When the (100) surface plane of Rh2O3(II)-type iron sesquioxide (6.9 Å film) is calculated with DFT-r2SCAN, the work function Φ is 5.02 eV. In experiments on Fe2O3 (R-3c), the work function is 5.4 eV.
We ran DFT (LDA) on a rhodium dopant on a niobium site in niobium tetratelluride (No. 15) (1 in 8) and found that its computed E_LUMO − E_HOMO is 0.000 eV.
We ran DFT-r2SCAN on a titanium dopant on a bismuth site (site 2 of 2) in monoclinic barium bismuthate (No. 12) (1 in 6) and found that its substitution energy E_sub is -6.28 eV.
We ran DFT-HSE06 on an oxygen dopant on a nitrogen site (site 2 of 4) in Al₂Ga₃ScN₆ (No. 146) (1 in 24) and found that its computed maximum gap around the Fermi energy is 3.507 eV and its computed E_LUMO − E_HOMO is 0.000 eV.
When HfSeTe (No. 6) is calculated with HSE12s (remark: doubtful), the computed energy gap is 0.30 eV.
When Se substituting for Sb in ThRhSb (F-43m) (1 in 8) is calculated with DFT-r2SCAN, the computed maximum gap around the Fermi energy is 0.565 eV and the computed E_LUMO − E_HOMO is 0.000 eV.
We ran r2SCAN+SOC on a neutral Cl vacancy in a sheet of LuHCl (24-atom cell, from the pure elements) and found that its energy of formation is 4.42 eV.
We ran DFT-r2SCAN on a rhenium dopant on a silicon site in β1-trinickel silicide (1 in 8) and found that its unit-cell edge length a is 3.481 Å, its mean dopant–neighbour distance over the 12 closest atoms is 2.473 Å and its relative change in mean atomic volume is 1.434 %.
We ran DFT-r2SCAN on a neutral tellurium antisite on the tin site (next to 1 Se and 5 Te) in Sn₂Ge₅Se₃Te₄ (No. 1) (28-atom cell, from the pure elements) (remark: doubtful) and found that its energy of formation is 0.86 eV.
When the neutral gold self-interstitial in Sn₁₂AuPd₆ (No. 148) (38-atom cell, from the pure elements) is calculated with TM (remark: doubtful: it includes the strain energy of another functional's geometry), the energy of formation is -1.88 eV.
We ran DFT-PBEsol on BiScSe (No. 129) and found that its second-order elastic constant C33 is 95.66 GPa, its second-order elastic constant C44 is 21.61 GPa, its ν (Hill average) is 0.241, its longitudinal sound velocity v_l (polycrystalline) is 3.666 km s⁻¹, its shear sound speed (polycrystalline) is 2.142 km s⁻¹ and its Debye temperature from elastic wave velocities is 243.8 K.
We ran DFT-r2SCAN on the (100) surface plane of monoclinic lutetium(III) oxide (4.5 Å film) and found that its ionization energy is 5.30 eV.
We ran PET-OMat-S (machine-learned potential) on an arsenic dopant on a selenium site (site 3 of 4) in TiHf₃Se₄Te₄ (No. 156) (1 in 12) (remark: doubtful: it includes the strain energy of another functional's geometry) and found that its substitution energy E_sub is 1.60 eV.
When BaPb4Se5 (Immm) is calculated with BEEF-vdW (remark: doubtful: it includes the strain energy of another functional's geometry), the enthalpy of formation is -0.89 eV per atom.
We ran SevenNet-l3i5 (machine-learned potential) on Zr₂Sc₃N₄ (No. 166) and found that its lowest ω_opt(Γ) (< 0 if imaginary) is 71.30 1/cm.
We ran r2SCAN+SOC on the (0001) surface plane of AuPt₂ (No. 164) (13.9 Å film) and found that its work function Φ is 5.83 eV.
When Cu₂ErSi₂ (No. 139) is calculated with DFT-r2SCAN, the magnetic moment is 0.53 μB/atom.
When a sheet of ZrSnSe4 (Pmn21) (2 layers) is calculated with HSE06+D3(BJ) (remark: doubtful), the computed smallest direct gap is 0.856 eV.
We ran DFT-HSE06 on the (112̄0) surface plane of AlRuZr₄C₂ (No. 187) (8.1 Å film) (remark: doubtful: it includes the strain energy of another functional's geometry) and found that its surface energy is 2.05 J/m2.
We ran HLE16 on a sheet of MgGeF4 (P1) (1 layer) and found that its computed energy gap is 6.52 eV.
When AlYSi (No. 189) is calculated with DFT-r2SCAN, the volume is 19.5 Å3/atom. In experiments on AlYSi (Cmcm), the volume is 19.57 Å³/atom (diffraction).
We ran DFT-r2SCAN on a sheet of InSiTe3 and found that its computed maximum gap around the Fermi energy is 1.125 eV and its computed E_LUMO − E_HOMO is 1.125 eV.
We ran DFT (LDA) on a nanosheet of TlCaBr₃ (No. 11) (1 layer) and found that its E_vac − E_CBM is 2.94 eV.
When CaAlSi (I41md) is calculated with DFT-PBEsol, the unit-cell edge length a is 4.203 Å, the c is 14.61 Å, the mass density is 2.449 g/cc, the mean distance to the closest neighbouring atom is 2.681 Å and the closest atom–atom distance is 2.417 Å.